First-principles data

crystal & symmetry & system & theory & result & measured \\
\hline
Co$_4$Fe$_3$Ge & Im$\bar{3}$m, No. 229 & - & r2SCAN meta-GGA & average volume per atom 11.6 Å3/atom & - \\
GeOS & R-3 & - & r2SCAN meta-GGA & E$_{form}$ -1.04 eV per atom & - \\
Be$_{22}$Re & Fd$\bar{3}$m, No. 227 & - & r2SCAN meta-GGA & B$_0$ 140 GPa & bulk modulus 155 GPa (cubic ZrZn22 type, powder, 300 K, high-pressure synchrotron x-ray diffraction) \\
alpha-iron(III) oxide & - & - & r2SCAN+U+rVV10 & maximum altermagnetic splitting ΔE$_{max}$ 0.42 eV; average altermagnetic spin splitting 0.072 eV; energy of the lowest non-altermagnetic order relative to the lowest altermagnetic order 84.3 meV per magnetic atom & - \\
Co$_{11}$Mn$_3$Si$_2$ & Pm$\bar{3}$m, No. 221 & - & r2SCAN meta-GGA & E$_{form}$ -0.19 eV per atom & - \\
Ti$_2$Ca$_2$SrO$_7$ & I4/mmm, No. 139 & - & r2SCANh & average volume per atom 12.1 Å3/atom & - \\
ordered Mg$_{0.25}$Zn$_{0.75}$O & Cm, No. 8 & - & r2SCAN meta-GGA & G 44 GPa; E-modulus 120 GPa & - \\
BaRa$_2$Cl$_6$ & P$\bar{3}$m1, No. 164 & - & r2SCAN0 & calculated band gap E$_g$ 7.57 eV & - \\
ScCsSe$_2$ & R$\bar{3}$m, No. 166 & - & r2SCAN meta-GGA & magnetization M 0.00 μ_B/atom & - \\
cubic potassium hexabromostannate & - & - & HSEsol & magnetization M 0.00 μ_B/atom & - \\
KSbSe2 & C2/c & gap: HSE06, wavelength: 589, thickness: 500 & r2SCAN+rVV10 with independent particles and HSE06's gap, at long wavelengths & index of refraction n(λ → ∞) at the independent-particle level 2.62; IPA birefringence Δn(0) in the static limit 0.683 & - \\
LaZn3As3 & P63/mmc & - & DFT (PBE) & average volume per atom 23.0 Å3/atom & LaZn3As3 (Pnma): volume 21.41 Å³/atom (296 K, diffraction) \\
TcCrI$_6$ & P4$_2$/m, No. 84 & - & r2SCAN+rVV10 & maximum atomic magnetic moment μ$_{max}$ 3.10 μ_B; net magnetization 0.04 T; lowest energy among non-FM spin configurations, referenced to FM -15 meV per magnetic atom & - \\
cesium tetrafluoroaluminate & P4/mmm, No. 123 & - & r2SCAN0 & calculated band gap E$_g$ 10.87 eV & - \\
Ti$_5$Be$_2$O$_{12}$ & P2/m, No. 10 & - & r2SCAN+U & D$_{calc}$ 3.93 g/cm3; ΔE vs. competing phases 90 meV/atom & - \\
MgCsP & P4/nmm, No. 129 & - & r2SCAN+rVV10 & D$_{calc}$ 3.67 g/cm3; ΔE vs. competing phases -156 meV/atom; energy of cohesion 2.86 eV per atom & - \\